Mg3SeS2 [Cc] was studied in r2SCAN meta-GGA, where its volume per atom equals 23.7 Å³/atom.
Within r²SCAN+rVV10, Ce3Pt3Sb4 [No. 220] is found to have a volume per atom of 23.4 Å³/atom.
Within r2SCAN meta-GGA, Ge3HfPd12 [No. 123] is found to have a volume per atom of 15.1 Å³/atom.
Within r²SCAN+rVV10, GeSc5Te5 [No. 12] is found to have a volume per atom of 26.2 Å³/atom.
Within DFT (PBEsol), InTaS2 [P-6m2] is found to have a volume per atom of 20.2 Å³/atom.
Ag3Cd [No. 139] was studied in r²SCAN+rVV10, where its volume per atom equals 17.6 Å³/atom.
B2 InLa was studied in DFT (PBEsol), where its volume per atom equals 29.5 Å³/atom.
Within r2SCAN meta-GGA, Ag24MnP24S23 [No. 1] is found to have a volume per atom of 20.8 Å³/atom.
Within r2SCAN meta-GGA, BiSc6S3 [P21/m] is found to have a volume per atom of 20.9 Å³/atom.
zirconium(IV) selenide (ZrSe2) [No. 164] was studied in HSE06+D3, where its volume per atom equals 23.8 Å³/atom.
Within r2SCAN meta-GGA, Al2Cu2S3Te [No. 5] is found to have a volume per atom of 20.4 Å³/atom.
Within r2SCAN meta-GGA, Ir3Mg2Ti [No. 65] is found to have a volume per atom of 14.7 Å³/atom.
In experiments on Ag2PbP2O7 (P-1), the volume is 14.17 Å³/atom (diffraction). Ag2PbP2O7 [P-1] was studied in r2SCAN meta-GGA, where its volume per atom equals 13.9 Å³/atom.
Hf23N12V [No. 25] (nonmagnetic calculation) was studied in r2SCAN meta-GGA, where its volume per atom equals 15.2 Å³/atom.
AsK2P2 [No. 69] was studied in optB86b-vdW, where its volume per atom equals 28.9 Å³/atom.
H6OsSr2 [No. 225] was studied in r2SCAN meta-GGA, where its volume per atom equals 12.3 Å³/atom.
As4Sc8Se3 [No. 12] was studied in r2SCAN meta-GGA, where its volume per atom equals 21.3 Å³/atom.
Au3Mn2Pd7 [No. 69] was studied in r2SCAN meta-GGA, where its volume per atom equals 15.6 Å³/atom.
Experimentally, O9Te4 (R-3) has a volume of 13.97 Å³/atom (diffraction). Within r²SCAN+rVV10, O9Te4 [No. 148] is found to have a volume per atom of 14.0 Å³/atom.
Within r²SCAN+rVV10, AsNSr2Zn [No. 123] is found to have a volume per atom of 21.5 Å³/atom.
Within r2SCAN meta-GGA, BiHo5Ni2 [No. 140] is found to have a volume per atom of 24.2 Å³/atom.
Within r2SCAN meta-GGA, ClZr2 [No. 164] is found to have a volume per atom of 20.9 Å³/atom.
In the lab, Mg2GeO4 (Fd-3m) shows a volume of 10.01 Å³/atom (diffraction). Within HSE06 hybrid DFT, γ-magnesium orthogermanate is found to have a volume per atom of 10.0 Å³/atom.
Within HSE06 hybrid DFT, La8LuO24Sc7 [No. 2] is found to have a volume per atom of 13.4 Å³/atom.
TaRu3H [Pm-3m] was studied in r2SCAN meta-GGA, where its volume per atom equals 12.0 Å³/atom.
AgIrSc2 [No. 225] was studied in r²SCAN+rVV10, where its volume per atom equals 17.8 Å³/atom.
Within r²SCAN+rVV10, Ba3CuZn3 [No. 12] is found to have a volume per atom of 29.8 Å³/atom.
Within r²SCAN+rVV10, CaF6Zn2 [No. 162] is found to have a volume per atom of 12.8 Å³/atom.
V4Ga2CN [P-3m1] was studied in r2SCAN meta-GGA, where its volume per atom equals 11.6 Å³/atom.
When SmBi (Fm-3m) is measured, the volume is 32.19 Å³/atom (diffraction). samarium monobismuthide (SmBi) [No. 225] was studied in r²SCAN+rVV10, where its volume per atom equals 32.6 Å³/atom.
NbMo4 [I4/mmm] was studied in r2SCAN meta-GGA, where its volume per atom equals 16.1 Å³/atom.
Within r2SCAN meta-GGA, CGa2Ta4 [No. 55] is found to have a volume per atom of 15.7 Å³/atom.